We ran r2SCAN0 on F$_{32}$Hg$_{7}$PdRb$_{16}$ (P4/mmm, No. 123) (remark: the magnetic order is undecided) and found that its maximum local magnetic moment is 1.48 Bohr magnetons and its volume magnetization μ$_{0M}$ is 0.02 T. When Al$_{4}$Ba$_{6}$O$_{15}$Sc$_{2}$ (P2/c, No. 13) is calculated with r2SCAN, the magnetic moment is 0.0 μB/atom. We ran PET-MAD, on structures that it relaxed and DFT didn't on the (115) surface plane of Pd$_{15}$Th$_{4}$Zn (P4/mmm, No. 123) (remark: on (115), with the saddle 0.21 eV below the gas) and found that its activation energy for dissociative chemisorption of H$_{2}$(g) (ML potential energies and geometries) is 0.00 eV. When Ag$_{8}$F$_{28}$Ga$_{4}$Mg$_{3}$W (P1, No. 1) is calculated with r2SCAN, the magnetic moment is 0.0 μB/atom. We ran the study of doping limits (r2SCAN, against HSE06's band edges) on GaSbO4 (Cmmm) and found that its E$_{CBM}$ − E$_{pin}$ for n-type doping is -0.56 eV, its p-type pinning level E$_{pin}$ − E$_{VBM}$ is 1.80 eV and its lower of the n-type and p-type doping limits is -0.56 eV. We ran r2SCAN on KAg$_{9}$Zn$_{2}$ (No. 141) and found that its D$_{calc}$ is 8.26 g cm⁻³, its E$_{hull}$ (compound itself excluded from the hull) is 31 meV/atom, its E$_{coh}$ is 2.46 eV atom⁻¹ and its DOS(E$_{F}$) is 0.32 per eV per atom. We ran r2SCAN+U on the (001) surface plane of F$_{19}$Fe$_{10}$O (Amm2, No. 38) and found that its specific surface energy is 0.7 J/m². We ran HSE06 on bismutocolumbite (BiNbO$_{4}$) and found that its theoretical smallest direct band-gap energy E$_{g}$,dir is 4.53 eV, its theoretical energy gap including spin-orbit interaction is 4.17 eV, its D$_{calc}$ is 7.24 g cm⁻³ and its E$_{hull}$ (compound itself excluded from the hull) is -37 meV/atom. As measured, it has a band gap of 3.08 eV (powder, diffuse reflectance). As measured, BiNbO4 (P-1) has a band gap of 3.36 eV (powder, diffuse reflectance). As measured, BiNbO4 (phase not stated) has a density of 7.297 g/cm³ (from XRD lattice parameters). When LiNbO3-type MgO$_{3}$Sn is calculated with r2SCAN, the electronic dielectric permittivity ε$_{el}$ (r2SCAN meta-GGA) is 3.73. We ran r2SCAN on MgPd5Hg2 (Cmmm) and found that its shear elastic modulus is 40 GPa and its Young modulus is 110 GPa. We ran r2SCAN on the (170) surface of ScSi3 (Cmcm) and found that its specific surface energy is 1.1 J/m². When Pb15Tm8SnSb8O48 (P1) is calculated with r2SCANh, the D$_{calc}$ is 9.34 g cm⁻³. When Cu16InGa15Te16S16 (P1) is calculated with r2SCANh, the formation energy from the elements is -0.5 eV atom⁻¹. When Al$_{3}$Cu$_{2}$Tb (P6/mmm, No. 191) is calculated with r2SCAN (remark: 4f levels left out), the theoretical E$_{gap}$ is 0.0 eV. We ran r2SCAN+rVV10 on the (10-1) surface of Sr3Ge2O7 (P21/m) (remark: perhaps lowered by a distortion) and found that its specific surface energy is 0.7 J/m². We ran r2SCAN+rVV10 on Bi$_{3}$In$_{2}$K (P$\bar{4}$2$_{1}$m, No. 113) and found that its Wulff shape elongation is 1.07, its equilibrium morphology flatness is 1, its proportion of the equilibrium particle surface occupied by the dominant facet type is 42 %, its mean specific surface energy of the Wulff polyhedron is 0.43 J/m², its energy of formation for a particle 5 nanometres in size is -0.103 eV atom⁻¹ and its sphericity Ψ of the equilibrium particle shape is 0.96. We ran r2SCAN on the (120) surface of orthorhombic LaFeO3 (Pnma) and found that its specific surface energy is 1.2 J/m². When the (110) surface plane of Co$_{2}$FeO$_{4}$ (Imma, No. 74) is calculated with r2SCAN (remark: may be polar), the specific surface energy is 1.3 J/m². We ran HSE06 on perovskite KMgF3 (Pm-3m) and found that its formation energy from the elements is -3.4 eV atom⁻¹. When the (301) surface plane of Pd$_{2}$Se (Pnma, No. 62) is calculated with r2SCAN, the work function Φ is 5.1 eV. We ran r2SCAN on the (013) surface plane of Au$_{3}$Mn$_{2}$Pd$_{7}$ (Fmmm, No. 69) and found that its specific surface energy is 1.3 J/m². We ran r2SCAN+rVV10 on Pu$_{3}$Sb$_{4}$ (I$\bar{4}$3d, No. 220) and found that its magnetic moment is 0.0 μB/atom. We ran r2SCAN on the (221) surface plane of cubic perovskite O$_{3}$SrTa and found that its specific surface energy is 1.3 J/m². When CuN$_{3}$ (I4$_{1}$/amd, No. 141) is calculated with HSE06 with spin-orbit coupling where it matters, at 300 K, the valence-band DOS effective mass m$_{d}$* from HSE06 is 1.29 mₑ. When BKO$_{6}$Si$_{2}$ (P2$_{1}$2$_{1}$2$_{1}$, No. 19) is calculated with r2SCAN, the V/N is 12 Å3/atom. In experiments on it, the volume is 12.23 Å³/atom (diffraction). We ran r2SCAN+rVV10 on the (010) surface of Ti4GeSi7 (P-1) and found that its work function Φ is 4.2 eV. We ran r2SCAN on cubic perovskite CaO$_{3}$Ti and found that its V/N is 11 Å3/atom. Experimentally, CaO3Ti (Pnma) has a volume of 11.17 Å³/atom (diffraction). We ran HSE06 on Cu$_{3}$LaSe$_{3}$ (P$\bar{3}$1m, No. 162) and found that its theoretical smallest direct band-gap energy E$_{g}$,dir is 2.07 eV. When ScCu4P2 (P42/mnm) is calculated with r2SCAN, the compression modulus is 141 GPa. We ran HSE06 on O$_{4}$PSb (P2$_{1}$/m, No. 11) and found that its theoretical smallest direct band-gap energy E$_{g}$,dir is 5.64 eV. When Ta$_{3}$Te$_{2}$ (I4/mmm, No. 139) is calculated with optB86b-vdW, the magnetic moment is 0.0 μB/atom. When Mg2HgS3 (Cmc21) is calculated with r2SCAN+rVV10, the V/N is 23 Å3/atom.